DFT-r2SCAN predicts that tetragonal WAl₂Cu (space group P4/mmm, No. 123) (on the lattice of WPt2Cu) has a DOS within ~0.2 eV of E_F of 0.504 states/eV per atom.

Experiment gives unstrained Ni0.5Pt0.5 (alloy, Fm-3m) an ordered moment of 0.28 μB (for Ni, magnetic diffuse neutron scattering). DFT-r2SCAN gives rhombohedral PtNi (space group R3̄m, No. 166) (+1% biaxial strain in the (11-20) plane) a DOS within ~0.2 eV of E_F of 0.605 states/eV per atom, an average electron speed at the Fermi level of 5.526 10⁵ m/s, a spin polarization near E_F of -40.09 %, a largest local magnetic moment (spin contribution) of 0.998 μB, an E_strain of 3.348 meV atom⁻¹ and an avg. in-plane stress (+ = tension) of 3.932 GPa.

HSEsol+SOC predicts that La2TaNb3Rh4 (space group C222) has a DOS within ~0.2 eV of E_F of 0.504 states/eV per atom.

DFT (LDA) gives cubic V₆GaSb (space group Pm3̄, No. 200) a DOS within ~0.2 eV of E_F of 1.671 states/eV per atom.

DFT (LDA) predicts that TiSnSeTe3 (space group P3m1) has a DOS within ~0.2 eV of E_F of 0.747 states/eV per atom.

DFT-r2SCAN predicts that tetragonal ordered Hf₀.₅Zr₀.₅Zn (space group P4/mmm, No. 123) has a DOS within ~0.2 eV of E_F of 0.247 states/eV per atom, an average electron speed at the Fermi level of 3.474 10⁵ m/s and a direction-averaged ρλ of 45.33 10⁻¹⁶ Ω m².

DFT-PBEsol predicts that La2Al2Te (space group R-3m) has a DOS within ~0.2 eV of E_F of 0.434 states/eV per atom, an arithmetic mean of the Voigt and Reuss shear moduli of 41.61 GPa, a Hill-averaged Young's modulus of 102.5 GPa, a C11 of 127.4 GPa, a C12 of 34.05 GPa and a C13 of 43.90 GPa.

rev-vdW-DF2 predicts that hexagonal Mg₄IrPtIn₂ (space group P6̄m2, No. 187) has a DOS within ~0.2 eV of E_F of 0.515 states/eV per atom.

In experiments on unstrained Fe3Ge (Pm-3m), the ordered moment is 2.2 μB (for Fe, magnetization and Mossbauer spectroscopy). DFT-PBEsol predicts that D03 Fe₃Ge (+2.4% uniaxial strain along [111], other dimensions held) has a DOS within ~0.2 eV of E_F of 0.781 states/eV per atom, an average electron speed at the Fermi level of 2.767 10⁵ m/s, a spin polarization near E_F of -20.20 %, a largest local magnetic moment (spin contribution) of 2.584 μB, an E_strain of 7.987 meV atom⁻¹ and a uniaxial stress σ (positive in tension) of 8.902 GPa.

When MnO (Fm-3m) is measured, the ordered moment is 5 μB (for Mn, neutron diffraction). DFT (LDA) gives hexagonal manganese monoxide (MnO) (space group P6₃mc, No. 186) (remark: not the ground state) a DOS within ~0.2 eV of E_F of 0.538 states/eV per atom, a spin polarization near E_F of -26.73 % and a largest local magnetic moment (spin contribution) of 4.318 μB.

rMS-RPBEl predicts that orthorhombic Ag₄Zn₂InGa (space group Cmmm, No. 65) has a DOS within ~0.2 eV of E_F of 0.282 states/eV per atom.

GAM gives cubic Ag₇Sn (space group Fm3̄m, No. 225) a DOS within ~0.2 eV of E_F of 0.267 states/eV per atom.

DFT-PBEsol predicts that AuMg2GaO4 (space group I-42m) (on the lattice of AgMg2GaO4) has a DOS within ~0.2 eV of E_F of 0.155 states/eV per atom.

DFT-PBEsol predicts that hexagonal ordered W₀.₅Mo₀.₅Si (space group P6̄m2, No. 187) has a DOS within ~0.2 eV of E_F of 0.352 states/eV per atom, an average electron speed at the Fermi level of 4.454 10⁵ m/s, an arithmetic mean of the Voigt and Reuss shear moduli of 112.2 GPa, a Hill-averaged Young's modulus of 288.3 GPa, a C11 of 292.2 GPa and a C12 of 142.7 GPa.

MS2 predicts that cubic ScZrRuPt (space group F4̄3m, No. 216) (+1% biaxial strain in the (001) plane) has a DOS within ~0.2 eV of E_F of 0.679 states/eV per atom, an average electron speed at the Fermi level of 4.534 10⁵ m/s and an avg. in-plane stress (+ = tension) of -0.352 GPa.

HISS gives cubic WRhNi₄ (space group F4̄3m, No. 216) a DOS within ~0.2 eV of E_F of 0.639 states/eV per atom.

r2SCAN+rVV10 predicts that Zr2TiNi (space group P4/mmm) has a DOS within ~0.2 eV of E_F of 1.013 states/eV per atom and an average electron speed at the Fermi level of 2.811 10⁵ m/s.

HSE06+D3(BJ) gives Hf2TiSe6 (space group R-3) (-3% biaxial strain in the (0001) plane) a DOS within ~0.2 eV of E_F of 0.043 states/eV per atom, an E_strain of 21.21 meV atom⁻¹ and an avg. in-plane stress (+ = tension) of -5.161 GPa.

OFR2 predicts that tetragonal CoAlGe (space group P4/nmm, No. 129) has a DOS within ~0.2 eV of E_F of 0.363 states/eV per atom, a spin polarization near E_F of 36.21 % and a largest local magnetic moment (spin contribution) of 0.528 μB.

DFT (LDA) gives cubic Ru₂AlSi (space group Fm3̄m, No. 225) a DOS within ~0.2 eV of E_F of 0.424 states/eV per atom and an average electron speed at the Fermi level of 6.180 10⁵ m/s.

WC gives orthorhombic WTiSi (space group Pmmn, No. 59) (on the lattice of WMoSi) a DOS within ~0.2 eV of E_F of 0.569 states/eV per atom.

DFT (LDA) predicts that ReB2-type osmium diboride has a DOS within ~0.2 eV of E_F of 0.331 states/eV per atom.

r2SCAN-L gives TiNb2Mn3 (space group P4/mmm) (-1% uniaxial strain along [100]) a DOS within ~0.2 eV of E_F of 0.590 states/eV per atom, a spin polarization near E_F of -37.46 % and a largest local magnetic moment (spin contribution) of 0.324 μB.

DFT-PBEsol gives tetragonal MnPt₈ (space group I4/mmm, No. 139) (+6.75% shear strain between [100] and [001]) a DOS within ~0.2 eV of E_F of 1.173 states/eV per atom, a spin polarization near E_F of 25.42 %, a largest local magnetic moment (spin contribution) of 3.586 μB, an E_strain of 23.90 meV atom⁻¹ and a tangential stress of 7.693 GPa.